Calculated properties

ScCo₄In in F-43m by r2SCAN → average volume per atom 13.9 A^3/atom
Fe₂Rh₃Sn in Cmmm by r2SCAN → average volume per atom 14.4 A^3/atom
TiNbMn₂Ni₄Sb₄ in I-4 by r2SCAN → average volume per atom 17.5 A^3/atom
BaMo₄O₈ in P-1 by r2SCAN → average volume per atom 14.4 A^3/atom
Mn₅FeGa₂ in P-4m2 by r2SCAN → average volume per atom 13.1 A^3/atom
Sr3W2O9 in C2 by r2SCANh → average volume per atom 12.8 A^3/atom
Ca₄MgNi₃H₁₂ in Im-3m by r2SCAN → average volume per atom 9.2 A^3/atom
VTc₄Si₃ in I4/mcm by r2SCAN → average volume per atom 13.1 A^3/atom
Ti₂RuO₆ in P4₂/mnm by r2SCAN → average volume per atom 10.5 A^3/atom
FeCoB₂ in I-4m2 by r2SCAN → average volume per atom 7.8 A^3/atom
Th5AlSi2 in I4/mcm by r2SCAN → average volume per atom 27.0 A^3/atom
MgRuSe₄ in P2₁/c by r2SCAN → average volume per atom 20.0 A^3/atom
NaAgAs₂ in Pna2₁ by HSE06 → average volume per atom 24.2 A^3/atom
Th₂SnN₂ in I4/mmm by r2SCAN+rVV10 → average volume per atom 23.0 A^3/atom
TiSiO4 in Cmc21 by r2SCAN → average volume per atom 11.1 A^3/atom
LaAc₃Al₄O₁₂ in Im-3m by HSE06 → average volume per atom 11.2 A^3/atom
KSn₂N₂ in R-3m by r2SCAN+rVV10 → average volume per atom 17.1 A^3/atom
Nb3W2Mo4 in P-3m1 by r2SCAN → average volume per atom 16.4 A^3/atom
MgBr2 in P-3m1 by r2SCAN+rVV10 → average volume per atom 26.5 A^3/atom
Mn₂CoAl₃ in P4/mmm by r2SCAN → average volume per atom 13.0 A^3/atom
CsNb₃O₈ in P2₁/m by HSE06 → average volume per atom 17.5 A^3/atom
WSi2 in C222 by PBEsol → average volume per atom 13.3 A^3/atom; vs experiment: WSi2 (I4/mmm): volume 13.48 Å³/atom (diffraction)
ZnFeO₂ in P-4m2 by PBE0 → average volume per atom 12.1 A^3/atom
TlSr₂LaO₄ in P4/mmm by r2SCAN → average volume per atom 17.6 A^3/atom